crystal & symmetry & system & method & remark & result & expt. \\
\hline
anti-bixbyite Be3P2 & - & Mg substitutional on Be (Mg_Be), 1-in-24 replacement & HSE06@PBE & - & calculated widest gap near the Fermi level 1.480 eV; calculated gap between filled and empty levels 1.480 eV & - \\
Zn5MgO6 & P31m & F substitutional on O (F_O) (site 2 of 3), 1-in-18 replacement & PBEsol & - & calculated widest gap near the Fermi level 1.074 eV; calculated gap between filled and empty levels 0.000 eV & - \\
WMoS2Se2 & P3m1 & - & HSE06@PBE & - & calculated widest gap near the Fermi level 1.218 eV; calculated gap between filled and empty levels 1.218 eV & WMoS2Se2 (alloy, P63/mmc): optical gap = 1.74 eV (nanostructure, UV-Vis absorbance) \\
ordered Cd0.75Zn0.25S0.75Se0.25 & P3m1 & neutral Se-on-S antisite (Se_S) (site 2 of 3), 32-atom simulation cell & PBEsol & - & calculated widest gap near the Fermi level 0.976 eV; calculated gap between filled and empty levels 0.976 eV & - \\
löllingite-type RuAs2 & - & neutral As monovacancy (V_As), 24-atom simulation cell & r2SCAN & - & calculated widest gap near the Fermi level 0.248 eV; calculated gap between filled and empty levels 0.000 eV & undoped RuAs2 (Pnnm): optical gap = 0.8 eV (300 K, direct, approximate) \\
Zn2CdS3 & P3m1 & - & HSE06 & - & calculated widest gap near the Fermi level 2.448 eV; calculated gap between filled and empty levels 2.448 eV & - \\
ordered Ge0.2Si0.8 & Cm & - & PBE & - & calculated widest gap near the Fermi level 0.540 eV; calculated gap between filled and empty levels 0.540 eV & Ge0.2Si0.8 (alloy, amorphous): optical gap = 1.62 eV (film, hydrogenated (a-Si1-xGex:H), glow discharge) \\
VTiHf2O8 & P1 & neutral vanadium-on-Hf antisite (site 2 of 2), 36-atom simulation cell & HSE06 & doubtful & calculated widest gap near the Fermi level 2.785 eV & - \\
Ge2Sb4Se3Te5 & - & sheet & SCAN & - & calculated widest gap near the Fermi level 0.655 eV; calculated gap between filled and empty levels 0.655 eV & - \\
Ga2AlIn3N6 & P31m & - & HSE06@PBE & - & calculated widest gap near the Fermi level 1.756 eV; calculated gap between filled and empty levels 1.756 eV & - \\
ordered Ga0.6Al0.4As & P1 & - & HSE06 & - & calculated widest gap near the Fermi level 1.651 eV; calculated gap between filled and empty levels 1.651 eV & Ga0.6Al0.4As (alloy, F-43m): band gap = 1.92 eV (film, 296 K, band-edge photoluminescence peak energy, composition by AES) \\
TaScBa2O6 & P4/mmm & neutral Ba monovacancy (V_Ba), 30-atom simulation cell & HSEsol & - & calculated widest gap near the Fermi level 1.775 eV; calculated gap between filled and empty levels 0.000 eV; net spin moment of the cell 2 μB; largest spin moment on one atom 0.342 μB & undoped TaScBa2O6 (Fm-3m): band gap = 4.66 eV (powder, diffuse reflectance) \\
Ga5AlN6 & P31m & - & WC & - & calculated widest gap near the Fermi level 2.240 eV; calculated gap between filled and empty levels 2.240 eV & - \\
ordered Hf0.25Ti0.25Zr0.5O2 & I-42m & vanadium substitutional on Hf, 1-in-5 replacement & HSEsol & - & calculated widest gap near the Fermi level 3.316 eV; calculated gap between filled and empty levels 3.316 eV; net spin moment of the cell 1 μB; largest spin moment on one atom 0.926 μB & - \\
MgCd5Se6 & P3m1 & neutral Se vacancy (site 3 of 6), 48-atom cell & HSE06@PBE & - & calculated widest gap near the Fermi level 1.813 eV; calculated gap between filled and empty levels 1.813 eV & - \\
rhombohedral BN & - & - & GFN1-xTB (tight binding) & - & calculated widest gap near the Fermi level 4.029 eV; calculated gap between filled and empty levels 4.029 eV & optical gap = 5.95 eV (3-layer polytype, 8 K, micro-photoluminescence) \\
ordered AlAs0.5Sb0.5 & P1 & neutral As-on-Sb antisite (As_Sb) (site 3 of 3), 24-atom simulation cell & HSE06 & - & calculated widest gap near the Fermi level 1.593 eV; calculated gap between filled and empty levels 1.593 eV & - \\
PbFCl & Pmmn & O substitutional on F (O_F), biaxial ε∥ = -2% on (100), doping level 1/8 & HSEsol & - & calculated widest gap near the Fermi level 3.212 eV; calculated gap between filled and empty levels 0.426 eV; net spin moment of the cell 1 μB; largest spin moment on one atom 0.533 μB & undoped PbFCl (P4/nmm): optical gap = 4.59 eV (single crystal, transmission edge) \\
ordered Mg0.75Cd0.25F2 & Pmmm & - & PBEsol & - & calculated widest gap near the Fermi level 4.776 eV; calculated gap between filled and empty levels 4.776 eV & - \\
ordered Al2Ge0.5Si0.5S5 & Pmn21 & neutral interstitial S (S_i), 32-atom simulation cell & PBE & - & calculated widest gap near the Fermi level 1.189 eV; calculated gap between filled and empty levels 1.189 eV & - \\
ordered W0.5Mo0.5Te1.25S0.25Se0.5 & Cm & - & PBEsol0 & - & calculated widest gap near the Fermi level 1.913 eV; calculated gap between filled and empty levels 1.913 eV & - \\
ordered CdS0.2Te0.8 & Cm & I substitutional on Te (I_Te) (site 2 of 4), 1-in-12 replacement & WC & - & calculated widest gap near the Fermi level 0.302 eV; calculated gap between filled and empty levels 0.000 eV & - \\
Mo2S3Se & R3m & V substituting for Mo (next to 6 S), 1 in 8 & PBE+D3(BJ) & - & calculated widest gap near the Fermi level 0.502 eV; calculated gap between filled and empty levels 0.000 eV & Mo2S3Se (alloy, P63/mmc): optical gap = 1.79 eV (1 layer, photoluminescence) \\
ordered Ga0.5Al0.5P0.5As0.5 & Pmm2 & In substitutional on Al (In_Al), 1-in-8 replacement & HSE06@PBE & - & calculated widest gap near the Fermi level 1.887 eV; calculated gap between filled and empty levels 1.887 eV & - \\